According to DFT (PBE), orthorhombic MoTiLi2O6 (#25) has an enthalpy of formation of -2.32 eV/atom.
According to DFT (r2SCAN), cubic Zn3P2 (#206) has an enthalpy of formation of -0.25 eV/atom. Experimentally, Zn3P2 (P42/nmc) has a formation enthalpy of -159.1 kJ/mol (298 K).
According to PBE0, orthorhombic TaPb2YO6 (#38) (uniaxially strained by +4.5% along [010]) has a calculated smallest valence-to-conduction band gap at the same k-point of 4.671 eV.
According to DFT (r2SCAN), tetragonal TiSnPb2O6 (#87) has an enthalpy of formation of -2.08 eV/atom.
At the MS2 level, hexagonal Ga2Li (#191) shows a cell volume per atom of 16.5 Å^3/atom.
According to PW91, B2 MnNi (#221) (uniaxially strained by -1.5% along [111]) has a near-Fermi-level density of states (DOS, window half-width ≈ 0.2 eV) of 0.768 states/eV per atom, a ⟨vF⟩ of 3.438 10⁵ m/s, a spin polarisation of the electronic states near the Fermi level of -65.25 % and a maximum spin magnetic moment on a single atom of 3.358 μB.
According to Vashishta (force field), SiO2 (P1) (-1% biaxial strain in the (001) plane) has an E(ε) − E(0) of 0.545 meV atom⁻¹ and a mean biaxial stress (tension positive) of -0.515 GPa.
At the DFT (PBEsol) level, alpha-Sn2P2O7 (#14) shows an a-axis lattice constant of 5.203 Å, a lattice parameter b of 9.708 Å, a c-axis lattice parameter of 7.253 Å, a D_calc of 4.105 g/cm^3, an average nearest-neighbor distance ⟨dNN⟩ of 1.640 Å and an angle β between the conventional lattice vectors a and c of 114.7 °. Measurements on Sn2P2O7 (phase not stated) find a density of 4.009 g/cm³ (amorphous powder).
According to DFT (PBE), cubic TaFeCaPbO6 (#216) (external pressure of 3 GPa) has an a-axis lattice constant of 7.779 Å, a D_calc of 8.186 g/cm^3, an average nearest-neighbor distance ⟨dNN⟩ of 2.083 Å, a shortest bond length from O to its first coordination sphere of 1.907 Å, a maximum distance from O to its first-shell neighbors of 1.983 Å and a ΔV/V of -1.562 %.
According to DFT-LDA, rock-salt AgCl has a cell volume per atom of 19.2 Å^3/atom. As measured, AgCl (Fm-3m) has a volume of 21.33 Å³/atom (diffraction).
At the PET-OMat-S (machine-learned potential) level, orthorhombic ordered Zr0.25Ti0.75N (#65) shows an enthalpy of formation of -1.75 eV/atom.
At the DFT (PBE) level, orthorhombic CoAs2 (#58) (uniaxially strained by -1% along [100]) shows a cell volume per atom of 15.7 Å^3/atom. As measured, unstrained CoAs2 (P21/c) has a volume of 15.42 Å³/atom (diffraction).
According to DFT-LDA, monoclinic ordered SnS0.25SeTe0.75 (#6) (constrained to the Mo4SSe4Te3 lattice) has a calculated band-gap energy of 0.00 eV.
At the DFT-LDA level, rhombohedral HgCdAsI (#160) (biaxial ε∥ = -2%, (0001) plane) shows a strain along the (0001) plane normal of 1.357 %.
At the optB88-vdW level, rhombohedral ordered In0.5Ga0.5Se (#160) shows a wavenumber of the lowest-lying optical phonon at the Brillouin zone centre (negative if imaginary) of 41.38 cm^-1.
According to DFT (PBEsol), cubic perovskite CrLaO3 (remark: not the ground state) has a cell volume per atom of 11.4 Å^3/atom. In experiments on it, the volume is 11.86 Å³/atom (diffraction).
At the PET-OMAD-S (machine-learned potential) level, Sn5C2Ge3 (I-4m2) shows a cell volume per atom of 22.8 Å^3/atom.
At the PET-OMat-S (machine-learned potential) level, cubic PbCdLi2 (#225) shows an enthalpy of formation of -0.27 eV/atom.
At the DFT (r2SCAN) level, monoclinic Ge7Se6Te (#12) (remark: doubtful: it includes the strain energy of another functional's geometry) shows an enthalpy of formation of -0.11 eV/atom.
At the DFT (PBE) level, monoclinic Al3In2CuO8 (#8) (biaxial ε∥ = +0.8%, (001) plane) shows a cell volume per atom of 11.5 Å^3/atom.
According to DFT-LDA, Cd2SnS2Se (Imm2) has a calculated band-gap energy of 0.00 eV.
At the DFT (PBEsol) level, orthorhombic ZnCdSiTe4 (#39) shows a D_calc of 5.435 g/cm^3, an average nearest-neighbor distance ⟨dNN⟩ of 2.582 Å, an a-axis lattice constant of 8.879 Å, a lattice parameter b of 8.804 Å and a c-axis lattice parameter of 11.20 Å.
At the PET-OMat-S (machine-learned potential) level, cubic ScN shows a cell volume per atom of 11.5 Å^3/atom. In the lab, it shows a volume of 10.94 Å³/atom (diffraction).
At the WC level, orthorhombic ordered Hf0.5Zr0.5O2 (#65) (uniaxially strained by +1% along [100]) shows a cell volume per atom of 12.7 Å^3/atom.
At the DFT (PBEsol) level, orthorhombic PtPdS2 (#25) shows an enthalpy of formation of -0.43 eV/atom.
According to DFT (PBEsol), wurtzite MgO (#186) (biaxial ε∥ = +2%, (11-20) plane) has an a-axis lattice constant of 3.335 Å, a c-axis lattice parameter of 5.116 Å, a D_calc of 2.771 g/cm^3, an average nearest-neighbor distance ⟨dNN⟩ of 1.984 Å, a shortest bond length from O to its first coordination sphere of 1.984 Å and a maximum distance from O to its first-shell neighbors of 2.002 Å. When unstrained MgO (magnesia, Fm-3m) is measured, the density is 3.58 g/cm³.
According to DFT-LDA, rhombohedral Bi10SnCu4 (#160) (remark: doubtful: the cell's symmetry or starting geometry may have kept it from a lower structure; without LO-TO splitting) has a highest Γ-point phonon frequency of 196 cm^-1.
At the GFN1-xTB (tight binding) level, trigonal ZrSi4C5 (#156) shows an electron band mass of 1.76 m0.
According to DFT (PBE), AlSb (biaxial ε∥ = -4.5%, (001) plane) has a cell volume per atom of 28.6 Å^3/atom. When unstrained AlSb (F-43m) is measured, the volume is 28.86 Å³/atom (diffraction).
According to DFT (PBEsol), tetragonal Al2PN (#115) has a total density of states (TDOS) at EF of 0.110 states/eV per atom.
At the PET-OMat-S (machine-learned potential) level, rhombohedral Ga2Sc5N7 (#166) shows a modulus of rigidity (Hill average) of 126.0 GPa, a Hill-averaged Young's modulus of 311.1 GPa, a c11 of 389.6 GPa, a c12 of 113.6 GPa, a c13 of 85.31 GPa and a c33 of 411.2 GPa.
According to CHGNet 0.3.0 (machine-learned potential), L10 FeNi (biaxial ε∥ = -0.5%, (001) plane) has an E(ε) − E(0) of 0.126 meV atom⁻¹ and a mean biaxial stress (tension positive) of -0.370 GPa.